formula; symmetry; system; lab value; functional; remark; result
Sc3ZrO; Pm-3m; -; -; PBEsol; -; density of states within about 0.4 eV of the Fermi level 1.231 states/eV per atom
TiNbV; P4/nmm; neutral Nb vacancy (Vac_Nb), 24 atoms per supercell; -; r²SCAN; -; density of states within about 0.4 eV of the Fermi level 1.383 states/eV per atom
Ni5Al2Ge; C2/m; Ge-site As (As_Ge), 1 out of 4; -; PBEsol; -; substitution energy 0.45 eV
CeIrSn; P-62m; -; a = 7.438, c = 4.076 Å; PBEsol; -; "lattice constant a 7.388 Å; lattice constant c 4.034 Å"
Mo6PtGa; Pm-3; neutral Mo-on-Ga antisite (Mo_Ga), 32-atom supercell, referenced to the pure elements; -; r²SCAN; -; formation energy 1.45 eV
Ti4PdS8; C2/m; neutral Pd self-interstitial (Pd_i), 26-atom supercell, referenced to the pure elements; -; r2SCAN+SOC; doubtful: it includes the strain energy of another functional's geometry; formation energy 0.05 eV
Al2SnIBr5; P1; -; -; PBEsol+D3(BJ); doubtful: it includes the strain energy of another functional's geometry; energy of mixing from Al2SnI6 and Al2SnBr6 in the R3 structure 3.291 meV/atom
Ba2CoGe2O7; P-421m; neutral Co-on-Ge antisite (Co_Ge), 24 atoms per supercell; -; RS-DDH; -; "calculated gap between filled and empty levels 1.668 eV; net spin moment of the cell 11 μB; largest spin moment on one atom 3.023 μB"
ZrIn2; I41/amd; -; formation enthalpy -114.6 kJ/mol (298 K, drop solution calorimetry in liquid aluminium); HSE06; doubtful: it includes the strain energy of another functional's geometry; formation energy -0.38 eV/atom
RhZn; -; (110) surface slab, with a thickness of about 10 Å; -; r²SCAN; -; work function 4.88 eV
Mg4CuGa; C2/c; neutral Cu-on-Ga antisite, 24-atom cell; -; GAM; -; density of states within about 0.4 eV of the Fermi level 0.380 states/eV per atom
Si2GeSn; R3m; Sn-site C (C_Sn) (site 1 of 2), 1 out of 8; -; r²SCAN; -; substitution energy 1.74 eV
BaSn5Te6; C2/m; (010) facet, 20.4 Å thick layer; -; sX-LDA; -; calculated band gap 0.57 eV
Sb2STe2; Cm; neutral Sb vacancy (V_Sb) (site 4 of 4), 30 atoms per supercell; -; rev-vdW-DF2; -; "mean outward shift of the defect site's first shell of neighbours 0.006 Å; largest shift of a host atom 0.383 Å"
monoclinic aluminium niobate; C2/m; -; -; M05; -; "calculated widest gap near the Fermi level 6.158 eV; calculated gap between filled and empty levels 6.158 eV"
AgCu3; P4/nmm; -; -; r²SCAN; -; density of states within about 0.2 eV of the Fermi level 0.280 states/eV per atom
SrCaYO3; C2/m; -; -; r²SCAN; -; volume 14.8 Å³/atom
LaScPd6; P4/mmm; -; -; r²SCAN; -; density of states within about 0.4 eV of the Fermi level 0.419 states/eV per atom
Ge7Si5C2; R3m; neutral Ge vacancy (V_Ge) (site 7 of 7), 42 atoms per supercell; -; LDA; -; density of states within about 0.4 eV of the Fermi level 0.180 states/eV per atom
TaNbRu; Fmm2; -; -; HSE06; doubtful: the average over energy may be far from the value at the Fermi level itself, and can even change the other way; density of states within about 0.4 eV of the Fermi level 0.617 states/eV per atom
Ca8SnPbO10; P4; -; -; r²SCAN; -; electron effective mass 0.79 m_e
Na2AgAuTe2; P-6m2; -; -; MACE-MPA-0 (machine-learned potential); -; formation energy -0.55 eV/atom
Cs2PtF6; P-3m1; (11-20) surface, 12.4 Å film; -; TM; -; electron affinity 3.42 eV
HfNb2B4; Immm; neutral Hf-on-Nb antisite (Hf_Nb), 35 atoms per supercell; -; r²SCAN; -; "mean outward shift of the defect site's first shell of neighbours 0.014 Å; largest shift of a host atom 0.018 Å"